Ge4SnTe5 (R-3m, no. 166) by rev-vdW-DF2 → cell volume per atom 29 Å³/atom
ZrTiO4Br4 (C2, no. 5) by MACE-MPA-0+D3(BJ) (machine-learned potential) → cell volume per atom 21 Å³/atom
iron monoaluminide (Imma, no. 74), under 2 GPa pressure by r2SCAN meta-GGA → cell volume per atom 13 Å³/atom; vs lab value: FeAl (Pm-3m) at ambient pressure: volume = 12.32 Å³/atom (diffraction)
PdFeOTe (P4/nmm, no. 129), under 4.5 GPa pressure by MACE-MPA-0 (machine-learned potential) (remark: doubtful: this method may have relaxed the cell to another structure than the given one) → cell volume per atom 17 Å³/atom
Ir2C (Pnnm, no. 58) by HSE06 hybrid DFT → cell volume per atom 12 Å³/atom
4H-zinc sulphide, under 5 GPa pressure by r2SCAN meta-GGA → cell volume per atom 18 Å³/atom; vs lab value: ZnS (4-layer polytype, P63mc) at ambient pressure: volume = 19.81 Å³/atom (diffraction)
strontium orthoplumbate (I4/mmm, no. 139) by DFT (PBEsol) → cell volume per atom 16 Å³/atom; vs lab value: Sr2PbO4 (Pbam): volume = 15.47 Å³/atom (diffraction)
GaAlSb2 (I-42d, no. 122) by PET-OMAD-S (machine-learned potential) → cell volume per atom 29 Å³/atom